{"formula": "AgAl", "sg": "P-6m2", "case": "(11-20) slab, d_slab = 10.2 Å", "xc": "GGA-PBEsol", "work function [eV]": 4.10}
{"formula": "MgZn3O4", "sg": "Cm", "case": "(010) slab, d_slab = 6.6 Å", "xc": "HSE06@PBE", "electron affinity [eV]": 3.94}
{"formula": "D019 Ti3Ga", "case": "(0001) slab, d_slab = 6.9 Å", "xc": "PET-OMAD-S (machine-learned potential)", "surface energy [J/m2]": 1.92}
{"formula": "NaLi3H4", "sg": "Pm-3m", "xc": "r²SCAN", "highest zone-centre vibration of the computed cell [cm⁻¹]": 1162, "energy of mixing from NaH and LiH in the Fm-3m structure [meV/atom]": 55.10}
{"formula": "YInGa2O6", "sg": "R3", "case": "neutral Y antisite on the In site, periodic cell with 40 atoms", "xc": "HSE06@PBE", "computed widest gap near the Fermi level [eV]": 4.005, "computed gap between filled and empty levels [eV]": 4.005}
{"formula": "HfSSe", "sg": "P-3m1", "case": "Sb substituting for S, site fraction 1/8", "xc": "GGA-PBE", "remark": "doubtful", "net spin moment of the cell [μB]": 0.444, "largest spin moment on one atom [μB]": 0.241}
{"formula": "wurtzite InSb", "sg": "P63mc", "case": "(11-20) surface, 9.4 Å film", "xc": "PBE+D3", "ionization energy [eV]": 4.70, "measured": "InSb (F-43m): ionisation energy = 4.77 eV"}
{"formula": "Sr3BPO3", "sg": "P6_3/mmc", "xc": "r²SCAN", "lattice constant a [Å]": 5.262, "lattice constant c [Å]": 12.74, "measured": "a = 5.259, c = 12.706 Å (diffraction)"}
{"formula": "Si2CGe", "sg": "P3m1", "case": "(11-20) slab, d_slab = 3.4 Å", "xc": "r²SCAN", "computed band gap [eV]": 0.28}
{"formula": "HfRu", "sg": "R-3m", "xc": "r²SCAN", "volume [Å³/atom]": 16.8, "measured": "HfRu (Pm-3m): volume = 16.90 Å³/atom (diffraction)"}
{"formula": "Li2Sr2CTe", "sg": "Pmn2_1", "case": "(100) slab, d_slab = 4.1 Å", "xc": "GGA-PBEsol", "ionization energy [eV]": 2.24}
{"formula": "TiSSe", "sg": "P3m1", "case": "Bi substituting for Se (site 3 of 3), site fraction 1/12", "xc": "PBE+D3(BJ)", "density of states within about 0.4 eV of the Fermi level [states/eV per atom]": 0.368}
{"formula": "fluorite-type CoSi2", "case": "(111) slab, d_slab = 15.5 Å", "xc": "r²SCAN", "computed band gap [eV]": 0.00}
{"formula": "Si", "case": "(111) slab, H-terminated 6.3 Å slab", "xc": "rSCAN", "electron affinity [eV]": 3.46}
{"formula": "Ba2SrHf3O9", "sg": "Cmmm", "xc": "r²SCAN", "remark": "doubtful", "hole mass (harmonic mean over directions) [m_e]": 1.250}
{"formula": "GaVC2", "sg": "R3m", "xc": "GGA-PBEsol", "lowest optical phonon at the zone centre (negative if imaginary) [cm⁻¹]": 153.6}